Simulation summary

formula, space group, case, functional, result, experiment
corundum-type Mg4O9Ta2, -, -, "r2SCAN with the gap of HSE06, with independent particles", thin-film extinction coefficient (k) at λ = 532 nm 0.00; optical constant n of the film at a wavelength of 532 nm 1.93, -
orthorhombic AlNbTi2, -, (110) surface plane, r²SCAN, γ_surf 2.09 J/m², -
BeSb2Sn, "I-42d, no. 122", -, r2SCAN+rVV10, theoretical density 5.54 g cm⁻³; energy above the convex hull of competing phases -18 meV per atom; cohesive energy 3.26 eV/atom, -
B6NbTa4, "Cmmm, no. 65", (151) surface plane, r²SCAN, γ_surf 3.21 J/m², -
Bi3Te2Se2, R-3m, -, r2SCAN+rVV10, atomic volume 31.7 Å³/atom, -
Ga4Sb3As, I-42m, -, HSE06, calculated bandgap energy 0.88 eV, "GaAs0.25Sb0.75 (alloy, F-43m): band gap = 0.68 eV (polycrystal, 300 K, optical)"
AsO4TlZn, "P21, no. 4", -, r²SCAN, electronic contribution to the dielectric constant from r2SCAN 3.54, -
CRu2SiY, "Cmcm, no. 63", -, r²SCAN, theoretical density 7.36 g cm⁻³; energy above the convex hull of competing phases -75 meV per atom; cohesive energy 6.49 eV/atom; DOS at EF 0.45 per eV per atom, -
BiPS4, "Ibca, no. 73", -, r2SCAN+rVV10, enthalpy of formation -0.39 eV/atom, -
ordered Ba0.8Sr0.2O, "R-3m, no. 166", -, r2SCAN+rVV10, shear modulus 41 GPa; elastic modulus (E) 106 GPa, -
GeInSe3, "R-3, no. 148", -, r2SCAN+rVV10, B0 32 GPa, -
Ni3Zr2, "Cmcm, no. 63", -, r²SCAN, enthalpy of formation -0.35 eV/atom, -
CuRh5, "P4/mmm, no. 123", -, "r2SCAN, for the best-conducting or the mean polarisation", lowest plasmon energy for the most conductive or the average polarisation 9.12 eV, -
Cs2I3O8(IO3), P63, -, HSE06, enthalpy of formation -0.56 eV/atom, -
rutile-type F2Mn, -, -, r²SCAN, B0 97 GPa, "bulk modulus = 88.3 GPa (single crystal, Voigt-Reuss-Hill average of measured single-crystal constants)"
CaO3Zr, "R3c, no. 161", -, Boltzmann equation in r2SCAN, "fractional contribution of intermode tunnelling to κph at T = 600 K from the phonon Boltzmann equation in r2SCAN 14.99 %; r2SCAN Boltzmann-transport lattice thermal conductivity anisotropy (highest/lowest direction) at 600 K 1.07; worst-direction phonon thermal conductivity kph at 600 K (Boltzmann transport, r2SCAN) 4.19 W m-1 K-1; mean phonon Γ/ω at 600 K (r2SCAN BTE) 4.35 %; mean phonon thermal conductivity at 600 K calculated with the r2SCAN functional 4.37 W m-1 K-1", -
CuRh6Ti5, "Immm, no. 71", -, "phonons alone in r2SCAN, at 300 K", "electronic mean free path ℓ at room temperature from r²SCAN, with any spin–orbit coupling correction included 2.2 nm; phonon-limited electrical resistivity at room temperature 92.84 μΩ cm", -
AlNa5O4, "Pbca, no. 61", -, r2SCAN0, high-frequency dielectric constant ε∞ 2.38; frequency of the lowest Γ-point optical mode 59 cm-1; highest Γ-point phonon frequency including LO–TO splitting 819 cm-1, -
OsRhSc2, "Fm-3m, no. 225", -, r²SCAN, net transport spin polarization along the majority-spin direction 0.00 %; ħω_p (minimum over directions) 6.87 eV; maximum plasma frequency over all directions 6.87 eV; resistivity × mean free path (ρλ) 8.6 10⁻¹⁶ Ω m²; ρ × λ (best axis) 8.6 10⁻¹⁶ Ω m²; highest ρλ among the transport axes 8.6 10⁻¹⁶ Ω m², -
BCoFe, "Fmmm, no. 69", (010) surface plane, r²SCAN, γ_surf 2.82 J/m², -
CaMg4O2(AsO4)2, P-1, no spin, r2SCAN+U, atomic volume 12.9 Å³/atom, -
AlLuPd, "P-62m, no. 189", -, "Eliashberg theory (on r2SCAN's linear response, with PBEsol's spin-orbit correction)", "λ × mean-squared phonon energy from r2SCAN (SOC correction included, if any) 123 meV²; Allen-Dynes logarithmic average frequency ωln (r2SCAN, any SOC correction included) 11.2 meV", -
CaGePt3, "P4/nmm, no. 129", -, r2SCAN+rVV10, shear modulus 62 GPa; elastic modulus (E) 165 GPa, -
stannite-type Ag2GeS4Zn, -, (001) surface plane, r2SCAN+rVV10, γ_surf 0.61 J/m², -